Calculated properties

MgGeNP (#156), under uniaxial strain of -1% in the [11-20] direction by DFT-PBEsol -> static relative permittivity 11.2
BeGeP2 (#122), under uniaxial strain of +1.5% in the [001] direction by DFT-PBEsol -> unit-cell parameter a 5.154 angstrom, c lattice constant 10.55 angstrom, mass density 3.404 g/cm3, average distance from each atom to its closest neighbor 2.210 angstrom, shortest Ge–neighbor distance in the first coordination shell 2.338 angstrom, maximum first-shell Ge–neighbour separation r_max 2.338 angstrom
Ge3As4 (#159) by DFT (r2SCAN) -> effective mass of electrons 0.34 m_e
Zr6CN5 (P-3m1) by PET-MAD-S 1.6 (machine-learned potential) -> ΔEf -1.85 eV per atom
CdBr2, sheet, on the lattice of CdCl2 by revPBE+D3(BJ) -> ionisation energy 6.85 eV
CuGaO2 (P-6m2) by MACE-MPA-0 (machine-learned potential) -> mean atomic volume 11.6 Å³/atom; vs experiment: CuGaO2 (R-3m): volume 11.32 Å³/atom (diffraction)
perovskite NaMgF3 (#62), +2.25% biaxial strain parallel to (001), zero out-of-plane strain by PBEsol0 -> calculated minimum direct energy gap 9.680 eV
Cr3MnSe4 (P2/m), +3.6% uniaxial strain along [100] by DFT-PBEsol -> net magnetic moment μ 0.10 μB per atom
In2GaP3 (C2221) by MACE-MPA-0 (machine-learned potential) (remark: without LO-TO splitting) -> highest Γ-point phonon frequency 336 cm^-1
TaW7 (#10), under uniaxial strain of -1.5% in the [001] direction by DFT-PBEsol -> maximum first-shell Ta–neighbour separation r_max 2.761 angstrom, strain averaged over the two transverse directions 0.443 %
In2GaAlO6 (#187) by SevenNet-l3i5 (machine-learned potential) -> c44 95.68 GPa, polycrystalline Poisson's ratio ν (Hill average) 0.305, isotropic aggregate VP 6.725 km/s, transverse acoustic velocity vT in polycrystalline form 3.560 km/s, Debye temperature (elastic) 522.9 K
ZrTi3Re8 (#156), shear strain of +6.75% between the [11-20] and [1-100] directions by PET-OMat-S (machine-learned potential) -> strain-induced change in total energy 15.05 meV atom⁻¹, shear stress τ 4.420 GPa
Hf2SnSiO8 (#119) by HSE06@PBE -> calculated band-gap energy 5.13 eV
WMo2N3 (#164), (0001) in-plane biaxial strain of -0.8% by DFT-PBEsol -> unit-cell parameter a 2.810 angstrom, c lattice constant 17.12 angstrom, mass density 11.85 g/cm3, average distance from each atom to its closest neighbor 2.155 angstrom, shortest Mo–neighbor distance in the first coordination shell 2.149 angstrom, maximum first-shell Mo–neighbour separation r_max 2.174 angstrom
WMoN2 (#25), (010) in-plane biaxial strain of -1% by DFT-PBE -> N(E) within ~0.2 eV of EF 0.524 states/eV per atom, ⟨vF⟩ 5.431 10⁵ m/s, strain-induced change in total energy 4.510 meV atom⁻¹, avg. in-plane stress (+ = tension) -6.932 GPa
InAlO3 (#161) by MACE-MPA-0 (machine-learned potential) (remark: without LO-TO splitting) -> highest Γ-point phonon frequency 650 cm^-1
Au3NbSe3S (R3m) by PBE0@PBE -> calculated minimum direct energy gap 2.345 eV
Fe2Co4TlGa (#166) by DFT (r2SCAN) (remark: doubtful: it includes the strain energy of another functional's geometry) -> ΔEf 0.05 eV per atom
Sr2Mn2O5 (#55), FM ordering by PBE0 -> net magnetic moment μ 0.89 μB per atom
VAg3 (#221), under uniaxial strain of -1% in the [111] direction by DFT-PBEsol -> calculated band-gap energy 0.00 eV
GeScInSe4 (#119) by DFT-PBE -> N(E) within ~0.2 eV of EF 0.228 states/eV per atom
Li2NbSe2 (#115) by WC -> ΔEf -0.56 eV per atom
cubic ScPb2TaO6 (#225) by SevenNet-0 (machine-learned potential) -> ΔEf -2.39 eV per atom
Hf2ZrO6 (#164) by DFT-PBEsol -> mean atomic volume 10.6 Å³/atom